Calculated properties

At the hybrid DFT (HSE06) level, SiSeS (P21/c) shows a computed minimum direct band gap of 3.57 eV and a computed Eg (with SOC) of 3.51 eV.
At the r²SCAN+U level, LaFeGe2O7 (P3121, No. 152) shows a computed minimum direct band gap of 2.91 eV.
According to hybrid DFT (HSE06), orthorhombic Ba2SiO4 (Pnma) has a computed minimum direct band gap of 6.42 eV.
According to hybrid DFT (HSE06), Ge9O17 (P21, No. 4) has a computed minimum direct band gap of 2.84 eV.
According to hybrid DFT (HSE06), Pd3TeO6 (Ia-3, No. 206) has a computed minimum direct band gap of 0.58 eV.
At the r²SCAN+U level, NiWO4 (P2/c) shows a computed minimum direct band gap of 3.28 eV. In the lab, NiWO4 (P2/c) shows a smallest direct gap of 3.0 eV (nanostructure, UV-Vis-NIR absorbance).
According to r²SCAN+rVV10, ordered CuGaTe1.5S0.5 (C2, No. 5) has a computed minimum direct band gap of 0.81 eV.
At the hybrid DFT (HSE06) level, smirnite (Bi2O2(TeO3)) shows a computed minimum direct band gap of 3.14 eV and a computed Eg (with SOC) of 3.07 eV. When it is measured, the band gap is 3.21 eV.
At the hybrid DFT (HSE06) level, LiBiMg4Te3 (R3m) shows a computed minimum direct band gap of 2.15 eV and a computed Eg (with SOC) of 1.68 eV.
According to hybrid DFT (HSE06), Li2TiN2 (I41/acd, No. 142) has a computed minimum direct band gap of 3.39 eV.
According to hybrid DFT (HSE06), Be2SiO4 (I-42d, No. 122) has a computed minimum direct band gap of 8.12 eV. Experiment gives Be2SiO4 (R-3) a band gap of 8.5 eV (single crystal, 300 K, estimate from VUV reflection and luminescence excitation spectra).
According to hybrid DFT (HSE06), B6O (R-3m, No. 166) has a computed minimum direct band gap of 2.80 eV.